Simulation summary

crystal; symmetry; case; method; volume [A^3/atom]; observed
α-tin; Fd-3m; -; TPSS; 36; volume 34.19 Å³/atom (diffraction)
Mg3Al; Fmmm; -; MACE-MPA-0 (machine-learned potential); 21; -
scheelite zirconium germanate; -; under biaxial strain of -1.6% in the (100) plane; PBEsol; 10; unstrained ZrGeO4 (I41/a): volume 10.41 Å³/atom (diffraction)
W3VCN; Imm2; under biaxial strain of +1.5% in the (010) plane; HSE06; 12; -
NbRu2Cu; P4/mmm; -; PET-OMat-S (machine-learned potential); 14; -
B2NP; P-4m2; under biaxial strain of +1.5% in the (110) plane; r2SCAN; 9; -
IrGa; Pnma; -; PET-OMat-S (machine-learned potential); 15; IrGa (Pm-3m): volume 13.55 Å³/atom (diffraction)
In3AlNAs3; Cm; -; r2SCAN; 23; -
CdPt; P4/mmm; -; HSE06; 17; -
Au2ZrAl; P4/mmm; -; r2SCAN+D3(BJ); 17; -
Ba4SrO5; I4/m; -; PBEsol; 20; -
LiYAuTl; F-43m; -; PBEsol; 20; -
In3N2As; Cm; -; r2SCAN; 19; -
Ca4YScSe6; C2/m; -; r2SCAN; 24; -
MgPt; P4/mmm; -; HSE06; 15; -
VCuN; P4/nmm; at a pressure of 12 GPa; r2SCAN-L; 10; -
IrIn6; P4/mmm; -3% biaxial strain in the (001) plane; HSE06; 23; -
LaNi2P2; I4/mmm; at 2.5 GPa; PBEsol; 15; LaNi2P2 (I4/mmm) at ambient pressure: volume 15.47 Å³/atom (diffraction)
In7As6Sb; R3m; -; PET-OMAD-S+D3(BJ) (machine-learned potential); 28; -
MgAgCu2; I4/mmm; -; LDA; 14; -
Zn3Te2Se; Immm; -; vdW-DF2; 26; -
TeSe3O8; Ama2; -1% [010] uniaxial strain; HSE06+D3(BJ); 15; -
HfAl5; Cmmm; -1% uniaxial strain along [001]; r2SCAN-L; 16; -
Pb3CdTe3S; Pmmm; -; r2SCAN+rVV10+SOC; 31; -